DFT results

CuCNS (space group P63mc), -4.5% uniaxial strain along [11-20] by r2SCAN -> V/N 16.6 Å³ per atom [experimental value: unstrained CuCNS (Pbca): volume 16.53 Å³/atom (diffraction)]
Fe2Ir4GaAl (space group P4/mmm) by r2SCAN-L -> electronic density of states near the Fermi level (within about 0.2 eV) 0.667 states/eV per atom, spin polarisation near the Fermi level -76.00 %, maximum atom-resolved spin moment 3.206 Bohr magnetons
PbHgSe2 (space group P3m1) by PET-OMAD-S (machine-learned potential) -> formation energy from the elements -0.33 eV atom⁻¹
Ca4Sn3O10 (space group I4/mmm) by r2SCAN -> me* 0.34 m0
VMn4Mo5 (space group P4/mmm) by PBEsol -> electronic density of states near the Fermi level (within about 0.2 eV) 1.214 states/eV per atom, arithmetic mean of the Voigt and Reuss shear moduli 86.39 GPa, aggregate Young's modulus Y (VRH) 234.9 GPa, elastic stiffness coefficient c11 386.3 GPa, elastic stiffness coefficient c12 227.3 GPa, elastic stiffness coefficient c13 219.2 GPa
NbW2MoTe8 (space group P3m1) by optB86b-vdW -> electronic density of states near the Fermi level (within about 0.4 eV) 0.341 states/eV per atom
Fe5B2Si (space group I4/mcm) by r2SCAN -> V/N 9.9 Å³ per atom
Cu2PbAs2 (space group I-42d) by PBEsol+D3 -> electronic density of states near the Fermi level (within about 0.2 eV) 0.327 states/eV per atom
FeRh2S4 (space group P-1) by LDA (remark: doubtful: it includes the strain energy of another functional's geometry) -> formation energy from the elements -0.68 eV atom⁻¹
Ni4CuAgIn6 (space group P2/m), under uniaxial strain of +1.6% in the [100] direction by PBEsol -> V/N 17.9 Å³ per atom
C12H24N2S2 (space group P-1), external pressure of 4.5 GPa by r2SCAN+rVV10 -> me* 2.54 m0
La4SnPbO10 (space group P2/m), +4.5% strain along [010], no Poisson relaxation by HSE06 -> theoretical energy band gap 2.43 eV
Sc6Ru4FeCo (space group P4/mmm), under uniaxial strain of +1% in the [100] direction by HSE06 (remark: doubtful: the cell isn't fully relaxed) -> theoretical energy band gap 0.00 eV
RuPd3 (space group Pm-3m) by PET-OMat-S (machine-learned potential) -> arithmetic mean of the Voigt and Reuss shear moduli 75.86 GPa, aggregate Young's modulus Y (VRH) 199.4 GPa, elastic stiffness coefficient c11 245.2 GPa, elastic stiffness coefficient c12 146.0 GPa, elastic stiffness coefficient c44 100.9 GPa, Poisson's ratio νH in the Hill approximation 0.314
Rb2GeSe2O8 (space group R-3m) by HSE06 -> density 4.289 g/cc, average nearest-neighbor distance ⟨dNN⟩ 1.856 Å, length of lattice vector a 5.710 Å, c lattice constant 21.78 Å, average of the 6 shortest interatomic distances from the Ge site 2.495 Å
TiVPtS6 (space group Cm), (010) biaxial strain, ε∥ = -3%, ε⊥ = 0 by r2SCAN+D3(BJ) -> average nearest-neighbor distance ⟨dNN⟩ 2.329 Å, shortest Ti–neighbor distance in the first coordination shell 2.328 Å, longest Ti–neighbour distance in the first coordination sphere 2.482 Å
L12 VPd3, under uniaxial strain of +1.5% in the [001] direction by r2SCAN (remark: doubtful: the cells may be in different spin or electronic states, so their differences needn't come from the stated change) -> total magnetic moment per atom 0.35 μB/atom
Rh3Pd (space group Imm2) by WC (remark: doubtful: it includes the strain energy of another functional's geometry) -> formation energy from the elements 0.11 eV atom⁻¹
Sr3ZrTiRuO9 (space group Amm2) by PBEsol -> formation energy from the elements -2.82 eV atom⁻¹
C8H6N2O2Se4 (space group P-1) by r2SCAN+D3(BJ) (remark: doubtful) -> me* 0.70 m0
MgAgAlSe3 (space group Cm) by mBEEF -> hole effective mass (harmonic mean over directions) 1.032 m0
InGa2Sc3N6 (space group Amm2) by PBEsol -> theoretical energy band gap 0.37 eV
C12H11Cl3CoN6 (space group P-1), external pressure of 3 GPa by PBEsol+DMFT -> largest long-lived d-shell local moment in the paramagnetic state 2.821 Bohr magnetons, instantaneous d-shell moment (maximum over sites) 2.856 Bohr magnetons
Cs5AuAs2 (space group R-3m) by MACE-MPA-0 (machine-learned potential) -> arithmetic mean of the Voigt and Reuss shear moduli 6.12 GPa, aggregate Young's modulus Y (VRH) 16.32 GPa, elastic stiffness coefficient c11 29.28 GPa, elastic stiffness coefficient c12 13.43 GPa, elastic stiffness coefficient c13 6.72 GPa, elastic stiffness coefficient c33 34.92 GPa
HfGe7N8O4 (space group Imm2) by r2SCAN -> formation energy from the elements -0.58 eV atom⁻¹
Ni2Si (space group Fm-3m) by PET-OMat-S (machine-learned potential) (remark: without LO-TO splitting) -> ω_max(Γ) 393 cm-1
ZrSnSe2Te2 (space group P-3m1), same cell size and shape as ZrPtSe2Te2 by r2SCAN -> electronic density of states near the Fermi level (within about 0.2 eV) 0.256 states/eV per atom
Ca2BiTaO6 (space group C2/m) by SCAN -> hole effective mass (harmonic mean over directions) 0.560 m0
PbTaNO2 (space group P4mm) by HISS+SOC -> theoretical energy band gap 2.14 eV
CsAuO (space group I4/mmm) by PET-OMAD-S (machine-learned potential) -> bulk modulus B0 26 GPa
TiRu6Ge6 (space group P6/mmm) by HISS -> theoretical energy band gap 0.00 eV
CaIr2In2 (space group I4/mmm), +3% uniaxial strain along [001] by HSE06 -> electronic density of states near the Fermi level (within about 0.2 eV) 0.334 states/eV per atom